Computed values

formula  symmetry  system  functional  remark  result  measured
AlB2-type vanadium diboride  P6/mmm  -  rSCAN  doubtful: it includes the strain energy of another functional's geometry  E_form -0.78 eV per atom  formation enthalpy -203.76 kJ/mol, or -0.70394 eV/atom (298 K)
Pt6CoFe  R-3m  m/n superlattice, m = 2, n = 2  DFT-r2SCAN  -  theoretical band-gap energy 0.00 eV  -
Sr2Pt4SnGeSi2  P-4m2  1 + 1 superlattice  vdW-DF-cx  doubtful: it includes the strain energy of another functional's geometry  E_form -0.87 eV per atom  -
YbPtPb2  P4/mmm  -  rVV10+SOC  -  E_form -0.31 eV per atom  -
CoW4  I4/m  -  optPBE-vdW  doubtful: it includes the strain energy of another functional's geometry  E_form 0.21 eV per atom  -
TaNbCo8Cu2  P-4m2  1 + 1 superlattice  DFT (LDA)  -  electronic DOS in a window of about ±0.4 eV centered on the Fermi energy 1.346 states/eV per atom; spin polarisation in the vicinity of the Fermi level -38.61 %; largest on-site spin moment 0.624 μ_B  -
NbNiGe  Pnma  -  r2SCAN+rVV10  -  electronic DOS in a window of about ±0.4 eV centered on the Fermi energy 0.586 states/eV per atom  -
Ga2PdLa  Cmcm  -  PET-MAD-S 1.6 (machine-learned potential)  -  volume 21.4 Å3/atom  -
NiZr4  I4/m  -  MACE-MPA-0 (machine-learned potential)  -  volume 20.5 Å3/atom  -
Mo2Ta2Nb3  R-3m  -  BEEF-vdW  -  volume 17.5 Å3/atom  -
Al2Pd  Fm-3m  -  DFT-HSE06  doubtful: it includes the strain energy of another functional's geometry  E_form -0.72 eV per atom  -
Ni2MnHfLu  Pmmm  m/n superlattice, m = 1, n = 1  PET-OMat-S (machine-learned potential)  -  GH 37.92 GPa; E_VRH 101.8 GPa; ν (Hill average) 0.342; polycrystalline P-wave velocity 3.846 km/s; shear sound speed (polycrystalline) 1.885 km/s; θD from the mean sound velocity 248.3 K  -
AgPO2  Pm  -  r2SCAN+D3(BJ)  -  electron band mass 0.68 m₀  -
WCrB8  P2/m  m/n superlattice, m = 1, n = 1  PET-OMat-S (machine-learned potential)  -  GH 218.3 GPa; E_VRH 514.1 GPa; frequency of the highest optical mode at Γ in the computed cell 938.8 cm-1; ν (Hill average) 0.177; polycrystalline P-wave velocity 9.153 km/s; shear sound speed (polycrystalline) 5.731 km/s  -
SnHf3  Pm-3n  -  DFT-r2SCAN  -  E_form -0.24 eV per atom  -
AgPSe  Pnma  -  LAK  doubtful: the average over energy may be far from the value at the Fermi level itself, and can even change the other way  electronic DOS in a window of about ±0.4 eV centered on the Fermi energy 0.094 states/eV per atom  -
Zn2FeMnZr4  P4/mmm  m/n superlattice, m = 1, n = 1  AM05  -  volume 16.7 Å3/atom  -
ordered Hf0.5Ti0.5Cr2  F-43m  m/n superlattice, m = 1, n = 1  r2SCAN+rVV10  -  E_form 0.08 eV per atom  -
GeInBiSe  P3m1  -  MACE-MPA-0+D3(BJ) (machine-learned potential)  -  volume 30.1 Å3/atom  -
ordered Cd0.75Mg0.25S  R3m  -  PET-MAD-S 1.6 (machine-learned potential)  -  E_form -1.04 eV per atom  -
ZnPd2Ag2Sr2Ge3  P2  m/n superlattice, m = 2, n = 2  PET-OMAD-S (machine-learned potential)  -  GH 25.25 GPa; E_VRH 68.19 GPa; ν (Hill average) 0.350; polycrystalline P-wave velocity 3.868 km/s; shear sound speed (polycrystalline) 1.857 km/s; θD from the mean sound velocity 228.5 K  -
Cu3Au-type Ir3Ti  -  -  SOGGA  -  volume 14.0 Å3/atom  volume 14.21 Å³/atom (diffraction)
PtCoRuV  Pmmm  -  MACE-MPA-0 (machine-learned potential)  -  θD from the mean sound velocity 470.4 K  -
AuCuAgI2Br2  P-4  m/n superlattice, m = 2, n = 2  vdW-DF3-opt2  -  electronic DOS in a window of about ±0.4 eV centered on the Fermi energy 0.813 states/eV per atom  -